DFT results

NaBiSn₂O₆ [C2/m] / mBJ / directional harmonic mean hole mass ⟨1/mh*⟩⁻¹ 2.708 m_e
hexagonal SrNiO3 [P63/mmc], +1.5% uniaxial strain along [1-100] / HSE06 hybrid DFT / average volume per atom 12.0 Å³ per atom
Heusler VFe₂Al, +0.5% biaxial strain in the (001) plane / DFT (PBEsol) (remark: without LO-TO splitting) / highest-frequency Γ mode without LO–TO splitting 389 cm-1
CrRuIrGa [R3m] / HSE06 hybrid DFT (remark: doubtful: it includes the strain energy of another functional's geometry) / E_form -0.48 eV per atom
Au₃PSe₄ [I-42m] / vdW-DF / E_form 0.18 eV per atom
MoClI₃ [P6₃mc] / GW (G0W0@r²SCAN) / calculated bandgap energy 2.47 eV
Fe2PtCu2Ni2 [C2/m] / r2SCAN meta-GGA / total magnetic moment per atom 1.10 μB per atom
Hf₂TaS₅Te [P3m1], +0.8% biaxial strain in the (0001) plane / HSE06+D3(BJ) / N(E) within ~0.2 eV of EF 0.288 states/eV per atom
CoNiGeSi [Pm], -1% biaxial strain in the (001) plane / DFT-LDA / N(E) within ~0.2 eV of EF 0.356 states/eV per atom
Ca₂Al₃GaB₄O₁₄ [R3] / HSE06 hybrid DFT / calculated bandgap energy 6.36 eV
ScMnTiSi₂ [C2/m] / PET-OMat-S (machine-learned potential) / Voigt–Reuss–Hill shear modulus 61.51 GPa / Young's modulus E in the Hill approximation 157.8 GPa / VRH Poisson's ratio 0.283 / vL (polycrystal) 6.802 km s⁻¹ / transverse elastic wave velocity in the polycrystal 3.743 km s⁻¹ / ΘD (elastic) 498.9 K
Li₆UO₆ (hexalithium uranate) [R-3m], +1% biaxial strain in the (0001) plane / PET-MAD-S 1.6 (machine-learned potential) / average volume per atom 11.7 Å³ per atom [experiment: unstrained Li6UO6 (R-3m): volume 11.35 Å³/atom (diffraction)]
CdHfO₃ (cadmium hafnate) [R32], R3 order with 12% unlike pairs / MACE-MPA-0 (machine-learned potential) / E_form -2.55 eV per atom
Mn₂GeIn [P4/mmm] / DFT-LDA / N(E) within ~0.2 eV of EF 0.671 states/eV per atom / average band velocity magnitude at EF 2.983 10⁵ m/s / spin polarisation in the vicinity of the Fermi level -20.28 % / Voigt–Reuss–Hill shear modulus 71.54 GPa / Young's modulus E in the Hill approximation 185.1 GPa / elastic stiffness c11 273.6 GPa
C₁₀H₁₂As₂O₄ [P-1] / r²SCAN+D3(BJ)-ATM / E_form -0.26 eV per atom
NiAgAl4 [P3m1] / SCAN (remark: doubtful: it includes the strain energy of another functional's geometry) / E_form -0.19 eV per atom
CH4N2O [Pnma], at 6 GPa / CHGNet 0.3.0+D3(BJ) (machine-learned potential) / average volume per atom 6.5 Å³ per atom
C₈H₁₀N₁₄O₄ [P-1], -2% biaxial strain in the (001) plane / HSE06+D3 / unit-cell parameter a 5.265 Å / cell parameter along the b axis 6.723 Å / c-axis length 10.63 Å / density 1.744 g cm⁻³ / mean nearest-neighbour distance 1.176 Å / minimum first-shell distance around H 1.015 Å
VHf₂SeS₅ [Cm], at 2 GPa / rVV10 / longest V–neighbour distance in the first coordination sphere 2.503 Å / change in cell volume -4.783 %
CoNi5 [P-62m], -2% biaxial strain in the (0001) plane / TM / total magnetic moment per atom 0.83 μB per atom
Pb₂SnTiO₆ [Fm-3m], +2.25% biaxial strain in the (001) plane, other dimensions held / DFT (PBEsol) / CBM effective mass 0.28 m_e
Rb₂ReF₆ [P-3m1] / AM05 (remark: doubtful: it includes the strain energy of another functional's geometry) / E_form -2.56 eV per atom
V₃Mo₄ [I4/mmm], +1.5% biaxial strain in the (110) plane / optB88-vdW / N(E) within ~0.2 eV of EF 0.645 states/eV per atom
Mo₄AlGeC₂ [P-6m2], on the lattice of Nb4AlGeC2 / r2SCAN meta-GGA / bulk modulus B0 138 GPa
NbAl₂ [P6₄22] / MACE-MPA-0 (machine-learned potential) / average volume per atom 17.0 Å³ per atom
Se₃Te₂ [Cc], +2.4% biaxial strain in the (001) plane / rev-vdW-DF2 / calculated bandgap energy 0.75 eV [experiment: Te0.4Se0.6 (alloy, P3121): band gap 1.25 eV (film, transmittance and reflectance)]
BaYMn4P4 [P4/mmm] / r2SCAN meta-GGA (remark: doubtful; without LO-TO splitting) / highest-frequency Γ mode without LO–TO splitting 377 cm-1
LaIrPdSb₂ [P4/nmm] / vdW-DF2 / N(E) within ~0.2 eV of EF 0.441 states/eV per atom
RbMgSb [P4/nmm] / PET-OMAD-S (machine-learned potential) / E_form -0.59 eV per atom
Li₃YSb₂ [P-3m1] / HSE06 hybrid DFT / N(E) within ~0.2 eV of EF 0.022 states/eV per atom
Ti₆MnCo [I4/mmm], at 6 GPa / rMS-RPBEl / N(E) within ~0.2 eV of EF 1.072 states/eV per atom
CrPt4RhP [P4/mmm] / DFT (PBEsol) / transverse elastic wave velocity in the polycrystal 2.386 km s⁻¹ / ΘD (elastic) 326.9 K